Computed values

## wurtzite ZnSe
PW91 results
calculated direct band gap: 1.182 eV
lab value: band gap 2.8 eV (wurtzite)

## Ga3PAs2 (space group P3m1), +1.5% biaxial strain in the (0001) plane
PBE0@PBE results
calculated direct band gap: 1.672 eV

## InScAl2N4 (space group P-42m), on the lattice of InGaAl2N4
DFT (PBEsol) results
calculated direct band gap: 2.966 eV

## PbTi2SiO6 (space group P4/mmm, tetragonal)
HSE06 hybrid DFT results
calculated direct band gap: 2.924 eV

## tetragonal BaTiO3, -0.5% axial strain in the [001] direction
HSE06 hybrid DFT results
calculated direct band gap: 3.772 eV
lab value: unstrained BaTiO3 (P4mm): smallest direct gap 3.05 eV (298 K, optical absorption)

## AlBAs2 (space group R3m)
HSE06 hybrid DFT results
calculated direct band gap: 1.353 eV

## GaAlN2 (space group P3m1, trigonal), +2% axial strain in the [0001] direction
DFT-LDA results
calculated direct band gap: 2.555 eV

## Rb2KTaO8 (space group I-42m, tetragonal)
DFT-LDA results
calculated direct band gap: 3.244 eV

## cubic PbTiO3
HSE03 results
calculated direct band gap: 2.509 eV

## Li2HgSi2O6 (space group R-3, rhombohedral)
HSE06@PBE results
calculated direct band gap: 3.482 eV

## SiGe (space group P3m1)
DFT (PBEsol) results
calculated direct band gap: 0.766 eV

## LuAlZrO5 (space group Amm2, orthorhombic), at 6 gigapascals
HSE06 hybrid DFT results
calculated direct band gap: 5.401 eV

## BaAg2Se2 (space group I4/mmm, tetragonal)
HSE06@PBE results
calculated direct band gap: 1.407 eV

## PbGeCSe (space group R3m, rhombohedral), at 2 gigapascals
GLLB-SC results
calculated direct band gap: 1.189 eV

## KMgAs (space group P6_3mc, hexagonal)
GW (G₀W₀@PBE) results
calculated direct band gap: 0.990 eV

## Hf3SiO8 (space group P2/m, monoclinic), at 8 gigapascals
DFT (PBE) results
calculated direct band gap: 3.102 eV

## SrHfO3 (space group P4/mbm), -4.5% biaxial strain in the (110) plane, other dimensions held
PBE0@PBE results
calculated direct band gap: 6.184 eV
lab value: SrHfO3 (Pnma): band gap 6.1 eV (film, spectroscopic ellipsometry)

## HfS3 (space group P2_1/m, monoclinic), -1% axial strain in the [001] direction
HSE06@PBE results
calculated direct band gap: 2.035 eV
lab value: HfS3 (monoclinic ZrSe3-type, P21/m): smallest direct gap 2.3 eV (nanostructure, UV-vis-NIR absorption)

## AgYO2 (space group P6_3/mmc, hexagonal)
DFT (PBEsol) results
calculated direct band gap: 2.856 eV

## TiSiC2 (space group Cm), at 6 GPa
r2SCAN meta-GGA results
calculated direct band gap: 1.221 eV

## GeSi2O6 (space group C222, orthorhombic), uniaxial [001] strain of +2%, laterally clamped
PBE0@PBE results
calculated direct band gap: 6.842 eV

## MoSSe (space group P63mc)
TASK results
calculated direct band gap: 1.777 eV

## SiGe3 (space group P3m1, trigonal), biaxial ε∥ = +0.75%, (0001) plane
PBEsol0 results
calculated direct band gap: 1.499 eV

## n = 2 Ruddlesden–Popper Ba3Zr2O7, at the lattice parameters of Sr3Zr2O7
HSE06 hybrid DFT results
calculated direct band gap: 4.772 eV

## NaInGeS4 (space group P6_3, hexagonal)
PBE0 results
calculated direct band gap: 2.973 eV

## SnGe3O8 (space group Immm)
HSE06@PBE results
calculated direct band gap: 2.998 eV

## HgZrCO (space group P3m1, trigonal)
HSE06@PBE results
calculated direct band gap: 2.844 eV

## Sc3Ga2N5 (space group C2/m, monoclinic)
HSE06 hybrid DFT results
calculated direct band gap: 2.709 eV

## KNaH2Se2 (space group Pm, monoclinic), at the lattice parameters of KNaH2S2
HSE06@PBE results
calculated direct band gap: 3.361 eV

## Pb2ZrTiO6 (space group P4mm), +0.5% uniaxial strain along [110]
GLLB-SC results
calculated direct band gap: 4.566 eV

## MgZn2O3 (space group P6_3mc, hexagonal), at 3 gigapascals
PBE+D3 results
calculated direct band gap: 1.478 eV
lab value: MgZn2O3 (alloy, P63mc): band gap 3.99 eV (film, optical transmission)

## NaCl
PBE0 results
calculated direct band gap: 7.085 eV
lab value: band gap 8.5 eV (rock-salt, approximate)